DFT results

TPSS predicts that Pd2GeSb (Pmc21) (on the lattice of Rh2GeSb) has a calculated E_g of 0.00 eV. WC gives Rb2AuLiSe2 (C2/m) a ΔH_f of -0.88 eV per atom. r2SCAN+D3(BJ) gives BSF (R3m) (remark: without LO-TO splitting) a highest Γ-point phonon frequency of 1216 cm-1. r2SCAN predicts that SrRu2SiP (I4mm) has a volume of 18.0 Å3/atom. r2SCAN gives ZrTaFe2 (P4/mmm) (on the lattice of ZrTaRu2) an average nearest-neighbor distance of 2.734 Å and a mean Fe-site bond distance (CN = 14) of 2.966 Å. AM05 predicts that Sr2CuInO3S (P4/nmm) has a calculated E_g of 0.74 eV. In the lab, it shows a band gap of 2.29 eV (powder, diffuse reflectance). PBE0 gives double perovskite MgLa2GeO6 a calculated minimum direct energy gap of 6.971 eV. PET-OMat-S (machine-learned potential) predicts that La2ZnCu3 (Pmm2) has a Voigt–Reuss–Hill shear modulus of 13.50 GPa, an isotropic Young's modulus in the Voigt–Reuss–Hill (VRH) scheme of 37.68 GPa, a polycrystalline Poisson's ratio ν (Hill average) of 0.396, a longitudinal acoustic velocity (polycrystalline average) of 3.351 km s⁻¹, a v_t (polycrystal) of 1.392 km s⁻¹ and a θ_D from the mean sound velocity of 169.4 K. PET-OMAD-S (machine-learned potential) predicts that InAl2Ga2PAs4 (Cm) has a Voigt–Reuss–Hill shear modulus of 34.37 GPa, an isotropic Young's modulus in the Voigt–Reuss–Hill (VRH) scheme of 87.74 GPa, a Γ-point frequency of the computational cell's topmost phonon branch of 400.5 cm-1, a formation energy referenced to the Cm phases of InAl4PAs4 and InGa4PAs4 of 0.547 meV/atom, a polycrystalline Poisson's ratio ν (Hill average) of 0.277 and a theoretical Vickers hardness (H_v, empirical model) of 5.189 GPa. PBEsol predicts that LaYSnSe (R3m) has a lowest zone-center optical phonon frequency (negative if imaginary) of 105.1 cm-1, an ab-plane electron-phonon resistivity at room temperature of 54.74 μΩ cm, a phonon contribution to the c-axis resistivity at room temperature of 90.15 μΩ cm, an electron-phonon coupling strength λ of 0.289 and a 300 K electron mean free path of 6.400 nm. LDA predicts that ordered CrSn1.5Ge0.5 (Amm2) (remark: doubtful: it includes the strain energy of another functional's geometry) has a formation energy referenced to the I4/mmm phases of CrSn2 and CrGe2 of 44.06 meV/atom. LDA predicts that RbVBr6 (C2/m) has a ΔH_f of -1.29 eV per atom. r2SCAN predicts that KMgBiBr6 (P312) has a ΔH_f of -1.52 eV per atom. SevenNet-0 (machine-learned potential) predicts that Rb2TeO2F4 (C2/m) has a B_0 of 15 GPa. M06-SX gives HgScAu2Si2 (P-6m2) a calculated E_g of 0.00 eV. PBEsol gives Sc3Y2GaN6 (P-6m2) a calculated minimum direct energy gap of 1.186 eV.